First-principles data

| crystal | symmetry | system | theory | remark | atomic volume [A^3/atom] | expt. |
|---|---|---|---|---|---|---|
| rhombohedral Mg$_{4}$RhPd$_{2}$Au | R$\bar{3}$m | - | PET-MAD-S 1.6 (machine-learned potential) | - | 16 | - |
| tetragonal Fe$_{2}$Co$_{3}$Pt | P4mm | - | GGA-PBEsol | doubtful: it relaxed to a cell whose proportions differ from the given one's by over 8% | 12 | - |
| trigonal SiP | P$\bar{3}$m1 | biaxially strained by -1% in the (0001) plane | DFT-LDA | - | 19 | unstrained SiP (Cmc21): volume 20.64 Å³/atom (293 K, diffraction) |
| rhombohedral Mg$_{2}$Cd$_{5}$STe$_{6}$ | R3m | biaxially strained by -1.2% in the (0001) plane | HSE | - | 33 | - |
| Sc2Cu2S2TeSe | Cm | - | MACE-MPA-0 (machine-learned potential) | - | 21 | - |
| monoclinic Sb$_{2}$STe$_{2}$ | C2/m | - | r2SCAN+D4 | - | 30 | - |
| hexagonal Ru$_{5}$Cu | P$\bar{6}$2m | - | PET-MAD-S 1.6 (machine-learned potential) | - | 13 | - |
| monoclinic AuZrAsO$_{5}$ | C2/c | - | r²SCAN | - | 15 | - |
| monoclinic Sc$_{3}$Hf$_{2}$ZrP$_{6}$ | C2/m | - | MACE-MPA-0 (machine-learned potential) | - | 18 | - |
| tetragonal ordered Ga$_{0.2}$Al$_{0.8}$P | I$\bar{4}$m2 | - | GGA-PBEsol | - | 20 | - |
| tetragonal Cs$_{2}$SiCl$_{4}$Br$_{2}$ | I4/mmm | - | HSE | - | 33 | - |
| hexagonal YPt$_{2}$Al$_{3}$ | P6/mmm | - | DFT-LDA | - | 17 | - |
| K2SCl6 | Fm-3m | - | PET-OMAD-S (machine-learned potential) | - | 25 | - |
| rhombohedral In$_{5}$NP$_{3}$As | R3m | - | GGA-PBEsol | - | 24 | - |
| δ-AuSn | P6$_{3}$/mmc | - | GGA-PBEsol | - | 23 | volume 22.35 Å³/atom (diffraction) |
| orthorhombic CsLi$_{2}$Bi | Pmmn | - | HSE | - | 34 | - |